DFT results

Pb3GaPO7 in #186 by MACE-MPA-0 (machine-learned potential) => lowest optical phonon at the zone centre (negative if imaginary) -165.2 cm⁻¹
CoCu2Al3 in #42 by SevenNet-l3i5 (machine-learned potential) => lowest optical phonon at the zone centre (negative if imaginary) 49.05 cm⁻¹
Ru4GeSn3 in #146 by PET-MAD-S 1.6 (machine-learned potential) => lowest optical phonon at the zone centre (negative if imaginary) 83.34 cm⁻¹
Sn4Se3S in #221 by DFT (PBEsol) => lowest optical phonon at the zone centre (negative if imaginary) -54.44 cm⁻¹
IrO2 in #136, uniaxial [001] strain of +1% by DFT (PBEsol) => lowest optical phonon at the zone centre (negative if imaginary) 181.0 cm⁻¹
Co2Ni3Al5 in #65 by PET-OMat-S (machine-learned potential) => lowest optical phonon at the zone centre (negative if imaginary) 53.19 cm⁻¹
Ge4S2SeTe in #12 by MACE-MPA-0 (machine-learned potential) => lowest optical phonon at the zone centre (negative if imaginary) -75.91 cm⁻¹
Ga2AlAs3 in #44 by DFT (PBE) => lowest optical phonon at the zone centre (negative if imaginary) 75.96 cm⁻¹
double perovskite MgPb2TeO6 in #225, ε_biax = +1.5% in the (001) plane, all other strains zero by r2SCAN meta-GGA => lowest optical phonon at the zone centre (negative if imaginary) -112.0 cm⁻¹
LaCuOSe in #129, uniaxially strained by +2% along [100], zero transverse strain by DFT (PBEsol) => lowest optical phonon at the zone centre (negative if imaginary) 42.40 cm⁻¹, mean electronic relative permittivity 8.272, long-wavelength refractive index (mean over directions) 2.876
HfZrO4 in P-4m2 by optB88-vdW => lowest optical phonon at the zone centre (negative if imaginary) 61.08 cm⁻¹
HfGeSiO6 in #3 by MACE-MPA-0 (machine-learned potential) => lowest optical phonon at the zone centre (negative if imaginary) -73.77 cm⁻¹
PtHg2 in #123, uniaxially strained by +3% along [110], zero transverse strain by r2SCAN meta-GGA => lowest optical phonon at the zone centre (negative if imaginary) 49.73 cm⁻¹
HfZrMo2N4 in #25 by SevenNet-0 (machine-learned potential) => lowest optical phonon at the zone centre (negative if imaginary) 78.51 cm⁻¹
TiRuWN3 in Pm by MACE-MPA-0 (machine-learned potential) => lowest optical phonon at the zone centre (negative if imaginary) 75.88 cm⁻¹
Mg2TiO4 in #164 by rigid-ion Morse (force field) => lowest optical phonon at the zone centre (negative if imaginary) -63.19 cm⁻¹
cubic Laves phase YCo2 in #227 by CHGNet 0.3.0 (machine-learned potential) => lowest optical phonon at the zone centre (negative if imaginary) 62.64 cm⁻¹
In3PAs2 in Imm2 by DFT (PBE) => lowest optical phonon at the zone centre (negative if imaginary) 52.43 cm⁻¹
SnS, free-standing 2D crystal, +3% in-plane biaxial strain by r2SCAN meta-GGA (remark: doubtful: it relaxed to a cell whose proportions differ from the given one's by over 8%) => lowest optical phonon at the zone centre (negative if imaginary) 64.32 cm⁻¹
VZn2Al in #123, -3% equibiaxial strain in (100) by DFT (PBE) => lowest optical phonon at the zone centre (negative if imaginary) 172.0 cm⁻¹
Ti2VC3 in #71 by PET-OMAD-S (machine-learned potential) => lowest optical phonon at the zone centre (negative if imaginary) 224.6 cm⁻¹
AlGaN2 in P4/mmm, +1% uniaxial strain along [110], other dimensions held by r2SCAN meta-GGA => lowest optical phonon at the zone centre (negative if imaginary) 220.0 cm⁻¹, mean electronic relative permittivity 5.961; vs observed: Al0.5Ga0.5N (alloy, P63mc): electronic permittivity = 4.4 (film, in the basal plane, infrared ellipsometry)
Cd2SeTe in #156, +1.5% equibiaxial strain in (0001) by SevenNet-l3i5 (machine-learned potential) => lowest optical phonon at the zone centre (negative if imaginary) 30.78 cm⁻¹
Pb3S2Se in P-3m1, +1.5% uniaxial strain along [0001] by SevenNet-0 (machine-learned potential) => lowest optical phonon at the zone centre (negative if imaginary) 32.18 cm⁻¹